## Ge2TeSe [R3m]
CHGNet 0.3.0 (machine-learned potential) results
V/N: 25.7 A^3/atom

## MoReS$_4$, isolated sheet
DFT-LDA results
density of states within about 0.2 eV of the Fermi energy: 0.499 states/eV per atom

## MnP-type iron arsenide [Pnma], biaxial ε$_∥$ = -1.5%, (100) plane
DFT (PBE) results
remark: doubtful
density of states within about 0.2 eV of the Fermi energy: 0.195 states/eV per atom

## monoclinic AlInO$_3$ [C2/m], ε_[001] = +1.5%, uniaxial
MACE-MPA-0+D3(BJ) (machine-learned potential) results
V/N: 12.0 A^3/atom

## cubic Hg$_3$Sb [Pm$\bar{3}$m]
PET-OMat-S (machine-learned potential) results
V/N: 25.7 A^3/atom

## tetragonal Bi$_2$CuO$_6$ [P4$_2$/mnm]
SevenNet-l3i5 (machine-learned potential) results
polycrystalline shear modulus in the Voigt-Reuss-Hill approximation: 30.23 GPa
Hill Young's modulus E$_H$: 83.70 GPa
second-order elastic constant C$_{11}$: 134.2 GPa
second-order elastic constant C$_{12}$: 100.7 GPa
second-order elastic constant C$_{13}$: 102.2 GPa
second-order elastic constant C$_{33}$: 249.1 GPa

## paraelectric LiNbO3 [R-3c], at 8 GPa
HSE06@PBE results
theoretical band gap: 4.65 eV
measured: LiNbO3 (R3c) at ambient pressure: optical gap = 3.7 eV (single crystal)

## rock-salt tin monophosphide
r²SCAN+rVV10 results
V/N: 21.2 A^3/atom

## CoNb3S6 [P6322], +3% biaxial strain in the (0001) plane
WC results
density of states within about 0.4 eV of the Fermi energy: 0.514 states/eV per atom

## hexagonal MoNbSe$_2$Te$_2$ [P$\bar{6}$m2]
PBE+D3(BJ) results
lowest q = 0 optical phonon frequency ν$_{opt}$ (minus sign if imaginary): 28.54 cm^-1

## tetragonal strontium hafnate [I4/mcm]
DFT (PBEsol) results
theoretical min. direct gap: 4.261 eV
measured: SrHfO3 (Pnma): band gap = 6.1 eV (film, spectroscopic ellipsometry)

## δ′-niobium nitride [P6$_3$/mmc]
DFT (PBEsol) results
K$_0$: 343 GPa
measured: NbN (hexagonal epsilon-NbN, P63/mmc): bulk modulus = 360 GPa (powder, synchrotron XRD in diamond-anvil cell)

## Pt$_3$SSe$_2$Te$_3$, isolated sheet
MACE-MPA-0 (machine-learned potential) results
remark: doubtful: it includes the strain energy of another functional's geometry
formation energy per atom: -0.35 eV per atom

## rhombohedral C$_2$HfSi [R3m]
DFT (PBEsol) results
mass density: 7.384 g/cc
mean nearest-neighbour (NN) spacing: 1.964 Å
lattice constant a: 3.281 Å
mean Hf-site bond distance (CN = 4): 2.121 Å

## 10H-zinc sulphide [P6$_3$mc], ε_[1$\bar{1}$00] = -1%, uniaxial
PET-MAD-S 1.6 (machine-learned potential) results
E$_{strained}$ − E$_{unstrained}$: 0.584 meV/atom
stress along the uniaxial loading direction (positive for tension): -0.944 GPa

## rhombohedral ordered Sn$_{0.75}$Ge$_{0.25}$Te$_{0.75}$Se$_{0.25}$ [R3m], biaxial ε$_∥$ = -1%, (0001) plane
DFT (PBE) results
E$_{strained}$ − E$_{unstrained}$: 1.023 meV/atom
half-trace of the in-plane stress tensor (compression negative): -0.483 GPa

## Hf2ZrTiO8 [Pm], -3.6% uniaxial strain along [001], other dimensions held
PET-OMAD-S+D3(BJ) (machine-learned potential) results
E$_{strained}$ − E$_{unstrained}$: 10.69 meV/atom
stress along the uniaxial loading direction (positive for tension): -8.866 GPa

## wurtzite indium arsenide, biaxial ε$_∥$ = +1%, (11$\bar{2}$0) plane
DFT (PBEsol) results
lowest q = 0 optical phonon frequency ν$_{opt}$ (minus sign if imaginary): 38.48 cm^-1

## monoclinic CrLi$_2$O$_4$V [C2/m]
DFT (PBE) results
shortest O nearest-neighbour distance: 2.004 Å
longest O bond length in the first coordination shell: 2.134 Å

## MgSc2HfO6 [P-3m1]
MACE-MPA-0 (machine-learned potential) results
remark: doubtful: it relaxed to a cell whose proportions differ from the given one's by over 8%
second-order elastic constant C$_{44}$: 41.22 GPa
ν$_{VRH}$: 0.345
polycrystalline P-wave velocity: 5.783 km/s
transverse acoustic velocity v$_T$ in polycrystalline form: 2.811 km/s
elastic Debye temperature θ$_D$: 404.1 K

## SSeSn, isolated sheet
HSE03 results
remark: doubtful
EA: 5.20 eV

## HfZrN2 [P4/mmm]
BLYP results
density of states within about 0.2 eV of the Fermi energy: 0.334 states/eV per atom
mean Fermi velocity ⟨v$_F$⟩: 9.553 10⁵ m/s

## hexagonal AsCaIn [P$\bar{6}$2m]
DFT (PBE) results
V/N: 26.1 A^3/atom

## tetragonal O$_6$PbSnTi$_2$ [P4/mmm], P = 6 GPa
r2SCAN meta-GGA results
V/N: 11.7 A^3/atom

## HfZrO4 [Cmmm]
PW91 results
theoretical min. direct gap: 3.608 eV

## monoclinic ordered Ge$_{0.4}$Si$_{0.6}$ [Cm], (010) plane strained biaxially by -3%, remaining dimensions unchanged
GFN1-xTB (tight binding) results
E$_{strained}$ − E$_{unstrained}$: 26.30 meV/atom
half-trace of the in-plane stress tensor (compression negative): -6.582 GPa

## rhombohedral AlBPSb [R3m], P = 4 GPa
DFT (PBEsol) results
density of states within about 0.2 eV of the Fermi energy: 0.310 states/eV per atom
mean Fermi velocity ⟨v$_F$⟩: 9.410 10⁵ m/s

## tetragonal ordered In$_{0.5}$Al$_{0.5}$Sb [P$\bar{4}$m2], [001]–[110] shear strain: +3%
PET-MAD-S 1.6 (machine-learned potential) results
lowest q = 0 optical phonon frequency ν$_{opt}$ (minus sign if imaginary): 49.00 cm^-1

## Li2La2Ti3O10 [I4/mmm], at 4 GPa
DFT (PBEsol) results
harmonic mean of the directional hole effective masses: 1.330 mₑ

## monoclinic CoPd$_2$PtSi$_4$ [Pm]
MACE-MPA-0 (machine-learned potential) results
formation energy per atom: -0.59 eV per atom

## monoclinic ordered TiSi$_{0.75}$Ge$_{0.25}$ [P2/m]
DFT (PBE) results
density of states within about 0.2 eV of the Fermi energy: 0.533 states/eV per atom
polycrystalline shear modulus in the Voigt-Reuss-Hill approximation: 56.10 GPa
Hill Young's modulus E$_H$: 146.5 GPa
ν$_{VRH}$: 0.306
polycrystalline P-wave velocity: 6.466 km/s
transverse acoustic velocity v$_T$ in polycrystalline form: 3.420 km/s

## bornhardtite (tricobalt tetraselenide)
MACE-MPA-0 (machine-learned potential) results
lowest q = 0 optical phonon frequency ν$_{opt}$ (minus sign if imaginary): 91.60 cm^-1